First-principles data

Compound & Space group & System & Theory & Remark & Result & measured \\
\hline
SnGe2Si3N8 & Pm, monoclinic & In_{Si} (site 3 of 3), x_In = 11.1% & GGA-PBEsol & - & lattice constant a 7.885 Å; lattice constant b 3.077 Å; lattice constant c 8.073 Å; mean distance from the doped site to its 4 nearest neighbours 2.096 Å; change in volume per atom 3.274 % & - \\
MoWS3Se & P3m1, trigonal & P_{S} (site 3 of 6), x_P = 16.7% & PBE+D3(BJ) & - & lattice constant a 3.188 Å; lattice constant c 24.25 Å; mean distance from the doped site to its 3 nearest neighbours 2.428 Å; change in volume per atom -0.686 % & - \\
PbMnCl2I2 & P2/m & - & PBE+D3(BJ) & - & lattice constant a 6.404 Å; lattice constant b 4.027 Å; lattice constant c 7.331 Å; density 5.154 g/cm³; mean distance to the nearest neighbour 2.744 Å; β of the conventional cell 91.16 ° & - \\
rutile TiO2 & P42/mnm & N substituting for O, under -1.2% of biaxial strain in the (001) plane, 1 in 16 & GGA-PBEsol & - & lattice constant a 4.539 Å; lattice constant c 2.979 Å; mean distance from the doped site to its 3 nearest neighbours 1.972 Å; change in volume per atom 0.429 % & - \\
Sb2S3 & C2/m & As substituting for S (3-fold site), 1 in 18 & r²SCAN+D3(BJ) & doubtful & lattice constant a 14.44 Å & - \\
WMo3S4Se4 & P3m1, trigonal & - & PBE+D3(BJ) & - & lattice constant a 3.212 Å; lattice constant c 24.81 Å & - \\
Hf3W3Sb2 & R32 & - & GGA-PBE & - & lattice constant a 7.511 Å; lattice constant c 9.271 Å; density 14.63 g/cm³; mean distance to the nearest neighbour 2.736 Å; mean distance from Sb to its 12 nearest neighbours 2.977 Å & - \\
Li7VAs4 & C2/c & Te substituting for As (site 2 of 2), 1 in 8 & GGA-PBEsol & - & lattice constant a 13.45 Å; lattice constant b 6.076 Å; lattice constant c 12.05 Å; mean distance from the doped site to its 8 nearest neighbours 2.741 Å; change in volume per atom 3.202 % & - \\
CoNi4Al5 & P4/mmm, tetragonal & - & GGA-PBEsol & - & lattice constant a 2.844 Å; lattice constant c 14.38 Å; density 6.117 g/cm³; mean distance to the nearest neighbour 2.470 Å; shortest distance between two atoms 2.459 Å & - \\
NbWSe2Te2 & P-6m2, hexagonal & Sb_{W}, substitution level 1/4 & PBE+D3(BJ) & - & lattice constant a 3.495 Å; lattice constant c 13.04 Å; mean distance from the doped site to its 6 nearest neighbours 2.954 Å; change in volume per atom 2.940 % & - \\
2-manganese tetraphosphide & - & - & GGA-PBE & - & lattice constant a 5.112 Å; lattice constant b 5.836 Å; lattice constant c 5.867 Å & a = 5.861, b = 5.104, c = 5.836 Å (diffraction, on the paper's own axes) \\
gallium(III) sulfide (Ga2S3) & Imm2, orthorhombic & - & DFT-LDA & - & lattice constant a 3.628 Å; lattice constant b 10.91 Å; lattice constant c 5.201 Å; density 3.802 g/cm³; mean distance to the nearest neighbour 2.251 Å; shortest distance between two atoms 2.212 Å & Ga2S3 (Cc): density = 3.65 g/cm³ (298 K) \\